With r2SCAN, we obtain for monoclinic AuV2 [C2/m, #12] (-1.6% strain applied along the [001] axis) a cell volume per atom of 14.6 Å^3/atom.
Calculations on Ag2CuAl [P2/m] with HISS yield a cell volume per atom of 15.6 Å^3/atom.
Experimentally, TaKO3 (Pm-3m) has a volume of 12.69 Å³/atom (298 K, diffraction). With revTPSS, we obtain for cubic perovskite TaKO3 a cell volume per atom of 12.9 Å^3/atom.
Calculations on monoclinic Li2SrGeS2Se2 [C2, #5] ((001) biaxial strain, ε = +2%) with PBEsol yield a cell volume per atom of 22.5 Å^3/atom.
With PBEsol, we obtain for hexagonal PtRu2 [P-62m, #189] a cell volume per atom of 13.9 Å^3/atom.
Calculations on cubic IrNaK2H6 [Fm-3m, #225] with LDA yield a cell volume per atom of 12.2 Å^3/atom.
When unstrained AuKO2 (Pmmm) is measured, the volume is 15.75 Å³/atom (diffraction). Calculations on orthorhombic AuKO2 [Cmcm, #63] ((001) biaxial strain, ε = +0.75%) with r2SCAN yield a cell volume per atom of 19.3 Å^3/atom.
Calculations on tetragonal Hf4Ge4Se3S [I4mm, #107] with LDA yield a cell volume per atom of 17.5 Å^3/atom.
With r2SCAN, we obtain for hexagonal KBrF2 [P6_3/mmc, #194] a cell volume per atom of 23.9 Å^3/atom.
Calculations on trigonal CuAg2Pt3 [P-3m1, #164] (-2% strain applied along the [11-20] axis) with EAM (force field) yield a cell volume per atom of 14.5 Å^3/atom.
When Ga2CdSe4 (I-4) is measured, the volume is 25.28 Å³/atom (diffraction). Calculations on tetragonal Ga2CdSe4 [P-42m, #111] with r2SCAN yield a cell volume per atom of 26.1 Å^3/atom.
Measurements on AgZr2 (I4/mmm) find a volume of 21.08 Å³/atom (diffraction). Calculations on orthorhombic AgZr2 [Immm, #71] with HSE06 yield a cell volume per atom of 21.4 Å^3/atom.